{"compound": "Nb2Ni3RhAl6", "space_group": "I4mm", "method": "HSE06", "theoretical band gap Eg [eV]": 0.0}
{"compound": "HgZn3Se4", "space_group": "R3m", "system": "in the unit cell of HgZn3S4", "method": "TASK", "theoretical band gap Eg [eV]": 1.7}
{"compound": "Lu6TeO12", "space_group": "R-3", "method": "HSEsol", "theoretical band gap Eg [eV]": 4.7}
{"compound": "hexagonal Ga2S3", "space_group": "P61", "system": "-2% biaxial strain in the (0001) plane", "method": "HSE06", "theoretical band gap Eg [eV]": 3.0, "observed": "unstrained Ga2S3 (monoclinic, Cc): band gap 3.05 eV (single crystal, 300 K, thermoreflectance)"}
{"compound": "Ba2MnTeO6", "space_group": "Fm-3m", "system": "+1.5% biaxial strain in the (001) plane", "method": "HSE06", "remark": "not the ground state", "theoretical band gap Eg [eV]": 2.2}
{"compound": "In2Al2PAs3", "space_group": "P3m1", "system": "(10-10) biaxial strain, ε = -2.4%", "method": "HSE06", "theoretical band gap Eg [eV]": 1.6}
{"compound": "Mg2CdZnSe2S2", "space_group": "C2", "method": "HSE06", "theoretical band gap Eg [eV]": 3.0}
{"compound": "scheelite-type calcium molybdate", "system": "(001) biaxial strain, ε = -1%", "method": "LDA", "theoretical band gap Eg [eV]": 3.1, "observed": "unstrained CaMoO4 (tetragonal scheelite, I41/a): band gap 3.79 eV (powder, UV-vis diffuse reflectance)"}
{"compound": "NaK2TlBr4", "space_group": "Cmmm", "method": "DSH", "theoretical band gap Eg [eV]": 5.9}
{"compound": "VO2F (vanadium dioxyfluoride)", "space_group": "Imma", "system": "in the unit cell of TaO2F", "method": "vdW-DF-C09", "theoretical band gap Eg [eV]": 0.2}
{"compound": "NaAlAsH", "space_group": "P63mc", "method": "LDA", "theoretical band gap Eg [eV]": 1.9}
{"compound": "Al2BAs3", "space_group": "P3m1", "system": "under uniaxial strain of +1% in the [0001] direction", "method": "HSE06", "theoretical band gap Eg [eV]": 1.2}
{"compound": "Rb4IrO4", "space_group": "C2/m", "method": "HSE06", "theoretical band gap Eg [eV]": 2.3}
{"compound": "Sr3SSe2", "space_group": "Immm", "method": "GW (G0W0 from r2SCAN)", "theoretical band gap Eg [eV]": 3.8}
{"compound": "Sc2ZnSnO6", "space_group": "R3", "system": "-2% uniaxial strain along [0001]", "method": "GW (G0W0 from r2SCAN)", "theoretical band gap Eg [eV]": 5.1}
{"compound": "CaIn2P2", "space_group": "R-3m", "system": "in the unit cell of BaIn2P2", "method": "HSE06", "theoretical band gap Eg [eV]": 0.5}
{"compound": "Ag2AlGaS4", "space_group": "I-4", "method": "RS-DDH+SOC", "theoretical band gap Eg [eV]": 2.9}
{"compound": "TiZnBi", "space_group": "I4/mmm", "method": "OFR2", "theoretical band gap Eg [eV]": 0.0}
{"compound": "Nb2Mo3Si", "space_group": "Cmmm", "method": "WC", "theoretical band gap Eg [eV]": 0.0}
{"compound": "SrGeF6 (strontium hexafluorogermanate)", "space_group": "Fm-3m", "system": "+2.4% biaxial (111) strain at constant perpendicular cell length", "method": "rev-vdW-DF2", "theoretical band gap Eg [eV]": 5.6}
{"compound": "SnO2 (tin dioxide)", "space_group": "I4/m", "method": "LDA", "theoretical band gap Eg [eV]": 2.0, "observed": "SnO2 (rutile, P42/mnm): band gap 3.5 eV"}
{"compound": "SrSc2TiO6", "space_group": "P-3m1", "system": "in the unit cell of SrSc2HfO6", "method": "HSE06", "theoretical band gap Eg [eV]": 3.1}
{"compound": "Sr6Bi3IBr2", "space_group": "C2/m", "method": "HSE06", "theoretical band gap Eg [eV]": 1.3}
{"compound": "Mg2ZnTe3", "space_group": "P63/mcm", "method": "HSE06", "theoretical band gap Eg [eV]": 1.5}
{"compound": "BaSrMg", "space_group": "F-43m", "system": "in the unit cell of BaSrIn", "method": "HISS", "theoretical band gap Eg [eV]": 0.0}
{"compound": "NiPt5Fe2", "space_group": "I4/mmm", "system": "(001) biaxial strain, ε = -2.4%", "method": "HISS", "theoretical band gap Eg [eV]": 0.0}
{"compound": "SnSi3", "space_group": "R-3m", "method": "HSE06", "theoretical band gap Eg [eV]": 0.6}
{"compound": "CdPtSn2O6", "space_group": "Cmmm", "method": "BLYP", "theoretical band gap Eg [eV]": 0.0}
{"compound": "AgBrCl", "space_group": "P2/m", "method": "OFR2", "theoretical band gap Eg [eV]": 0.0}
{"compound": "SrZrSi2O7", "space_group": "C2", "method": "r2SCAN50", "theoretical band gap Eg [eV]": 10.1}
{"compound": "AgGa3As2Se2", "space_group": "P-4m2", "method": "MS2", "theoretical band gap Eg [eV]": 0.3}
{"compound": "InGa5Te3Se3", "space_group": "Cm", "system": "under uniaxial strain of +2% in the [010] direction", "method": "HSE06+D3(BJ)", "theoretical band gap Eg [eV]": 1.4}